Ge1 Ir4 Mg3 in Im-3m / r2SCAN meta-GGA / volume 14 Å³/atom
As1 K1 Li2 in Pmmn / r2SCAN meta-GGA / net moment 0.0 μB/atom
BiF3 in P63/mmc / r2SCAN+rVV10 (remark: without LO-TO splitting) / top optical phonon 465 cm-1
Ga1 P1 / PBEsol, fully quasi-harmonic / mean linear thermal expansion at 300 K in the full quasi-harmonic approximation by PBEsol 5.2 10⁻⁶/K; vs experiment: linear thermal expansion coefficient 5.3 10⁻⁶/K (cubic)
beta′-AgZn in Pm-3m / PBEsol, fully quasi-harmonic / mean linear thermal expansion at 300 K in the full quasi-harmonic approximation by PBEsol 26.5 10⁻⁶/K
orthorhombic BeSiN2 in Pna21 / r2SCAN meta-GGA / hole mass in the heaviest direction 2.64 mₑ / holes' distance to the next band at their edge 0.02 eV / electrons' least distance to the next band, among the states near their edge 0.22 eV / holes' least distance to the next band, among the states near their edge 0.00 eV
Cl3 Rb1 in R-3m / r2SCAN+rVV10 / lowest optical vibration at Γ 80 cm⁻¹ / highest vibration at Γ, with the longitudinal shift 362 cm⁻¹
Ag1 Au1 Mg1 O4 in Imma / r2SCAN meta-GGA / volume 14 Å³/atom
Cl1 Ge1 Si1 in P-3m1 / r2SCAN+rVV10 / mean electron mass 0.33 m_e
Ba1 Mg2 Sb2 in P-3m1, temperature: 600, carriers: holes, doping: 19 / phonons at Γ and the response to a field (r2SCAN+rVV10) / static permittivity, as AMSET was given it 14.3 / polar phonon's effective energy 21 meV
Cl4 Na2 Pd1 in P4/m / GGA-PBEsol / density 2.94 g/cm³
Br2 Ge2 H4 O1 in R3m / r2SCAN+rVV10 / energy of formation -0.5 eV/atom
Bi1 I2 Mg1 in R-3m / HSE06 hybrid DFT / calculated band gap 1.0 eV
Ca6Ge2Se3S5 in Pm / HSE06 hybrid DFT / net moment 0.0 μB/atom
K1 O3 V1 in Amm2 / HSE06 hybrid DFT / calculated band gap 4.0 eV; vs experiment: K1 O3 V1 (Pbcm): band gap 3.1 eV (powder, 295 K, diffuse reflectance)
Hf1 I2 Se1 in Pnma / r2SCAN+rVV10 / hole mass in the heaviest direction 4.451 mₑ / holes' distance to the next band at their edge 0.15 eV / limited density-of-states mass of the electrons 1.41 mₑ